Calculated properties

At the GGA-PBEsol level, MgZn<sub>2</sub>O<sub>3</sub> (P6<sub>3</sub>mc, #186) shows a mean atomic volume of 11.9 Å3/atom. At the Vashishta (force field) level, alpha-cristobalite SiO2 (P41212) (at 3 GPa) shows a mean atomic volume of 12.1 Å3/atom. Experimentally, SiO2 (P41212) at ambient pressure has a volume of 14.36 Å³/atom (301 K, diffraction). According to r²SCAN, CsKH<sub>6</sub>PbO<sub>6</sub> (R3, #146) has a ΔE<sub>f</sub> of -1.26 eV per atom. According to HSE, LaYO<sub>3</sub> (P3m1, #156) has a computed bandgap of 5.43 eV. According to LDA, TiBrCl (Fddd, #70) has a largest local magnetic moment (spin contribution) of 1.848 Bohr magnetons. At the GGA-PBE level, an isolated sheet of BAs shows an ionization energy of 4.88 eV. According to GGA-PBE, ScAlN<sub>2</sub> (Cm, #8) has a density of 3.363 g/cc, an average nearest-neighbor distance of 1.956 Å, a lattice parameter along the a axis of 9.922 Å, a b-axis length of 6.774 Å, a unit-cell parameter c of 7.675 Å and a lattice angle β of the conventional cell of 130.1 deg. At the PBE+D3(BJ) level, LiAg<sub>2</sub>F<sub>6</sub> (P321, #150) shows a DOS within ~0.2 eV of E<sub>F</sub> of 0.447 states/eV per atom. At the r²SCAN level, Zn<sub>6</sub>MoWN<sub>8</sub> (Pm, #6) shows a computed bandgap of 2.53 eV. According to PET-MAD-S 1.6 (machine-learned potential), cubic perovskite SrSnO<sub>3</sub> has a polycrystalline longitudinal sound velocity of 6.857 km/s, an aggregate shear-wave velocity V<sub>S</sub> of 4.022 km/s and a Debye temperature from elastic constants of 558.9 K. According to GGA-PBEsol, TiHf (Pmm2, #25) (+2% axial strain in the [100] direction) has a mean atomic volume of 19.3 Å3/atom. According to rSCAN, rock-salt CsBr has a computed bandgap of 4.85 eV. In experiments on CsBr (CsCl type, Pm-3m), the band gap is 7.3 eV (mostly low-temperature values). According to HSE, Cs2TiPCl (P-6m2) has a magnetic moment of 0.36 Bohr magnetons per atom. According to GGA-PBE, GeSn7 (P-43m) (remark: doubtful) has a DOS within ~0.2 eV of E<sub>F</sub> of 0.096 states/eV per atom. At the PET-MAD-S 1.6 (machine-learned potential) level, Si (C2/m, #12) shows a lowest ω<sub>opt</sub>(Γ) (< 0 if imaginary) of 124.4 cm-1. At the r²SCAN level, Hf<sub>2</sub>N (P4<sub>2</sub>/mnm, #136) (+1% axial strain in the [001] direction) shows a DOS within ~0.2 eV of E<sub>F</sub> of 0.407 states/eV per atom.